{"compound": "Sr₂Ba₃Ge₃", "space_group": "P1", "method": "r²SCAN", "mass per unit volume [g/cm³]": 4.64, "formation energy with respect to competing phases [meV atom⁻¹]": 48, "E_coh [eV atom⁻¹]": 3.30, "DOS(EF) [per eV per atom]": 0.35}
{"compound": "AlLiNa₂F₆", "space_group": "R3̄", "method": "r2SCAN, of the electrons alone, at long wavelengths", "real part of the refractive index": 1.378, "birefringence": 0.001}
{"compound": "Pr₂O₂Se (praseodymium oxyselenide)", "space_group": "P3̄m1", "method": "r²SCAN", "remark": "4f moments left out", "magnetic moment [μB per atom]": 0.00}
{"compound": "tetragonal LaOCl", "space_group": "P4/nmm", "method": "r2SCAN+rVV10", "average volume per atom [Å^3/atom]": 19.3, "experiment": "volume = 19.47 Å³/atom (293 K, diffraction)"}
{"compound": "Lu4RuOs", "space_group": "Cmmm", "method": "GGA-PBEsol", "product λ⟨ω²⟩ of EPC constant and mean square phonon frequency [meV²]": 23, "ωln [meV]": 10.3}
{"compound": "RhSrN", "space_group": "P4₂/mmc", "method": "GGA-PBEsol", "ωln [meV]": 20.8, "product λ⟨ω²⟩ of EPC constant and mean square phonon frequency [meV²]": 462}
{"compound": "Pb₂ZrTiO₆ (lead zirconate titanate 50/50)", "space_group": "R3", "method": "a calculation of effective masses (r2SCAN on HSE06's structure, without spin-orbit coupling)", "⟨mh*⟩ (r²SCAN) [m₀]": 0.79, "electron density-of-states effective mass [m₀]": 5.40, "lightest principal electron mass [m₀]": 1.24, "heaviest principal electron mass [m₀]": 1.79, "energy separation to the next conduction band at the CBM [eV]": 0.40, "DOS effective mass md* for holes [m₀]": 0.76}
{"compound": "CsPCl₆", "space_group": "C2/c", "method": "r2SCAN+rVV10", "magnetic moment [μB per atom]": 0.00}
{"compound": "UO₂Cl₂ (uranyl dichloride)", "space_group": "Pnma", "method": "r²SCAN", "magnetic moment [μB per atom]": 0.00}
{"compound": "Cd2SnO4", "space_group": "Pbam", "method": "r²SCAN", "electron density-of-states effective mass [m₀]": 0.18, "lightest principal electron mass [m₀]": 0.18, "heaviest principal electron mass [m₀]": 0.20, "energy separation to the next conduction band at the CBM [eV]": 3.21, "DOS effective mass md* for holes [m₀]": 7.43, "hole effective mass in the lightest direction [m₀]": 1.75, "experiment": "Cd2SnO4 (phase not stated): electron mass = 0.34 m_e (film, 298 K, degenerate n-type, sputtered, method of four coefficients)"}
{"compound": "ZnPd₂Ca", "space_group": "I4/mmm", "method": "r²SCAN", "mass per unit volume [g/cm³]": 7.70, "E_coh [eV atom⁻¹]": 3.49, "DOS(EF) [per eV per atom]": 0.238}
{"compound": "RbTeO₂F", "space_group": "P2₁/m", "method": "r2SCAN with independent particles and HSE06's gap, where absorption reaches 1 per μm", "remark": "by direct transitions alone, 0.02 eV above the indirect gap", "absorption onset (α = 1 μm⁻¹) [eV]": 4.39}